C2H14N6O6P2Zn (Fdd2): calculated and measured properties

Volume. Calculations give 9.93 Å³/atom with r²SCAN+rVV10. Experiment gives 10.20 Å³/atom (298 K, diffraction).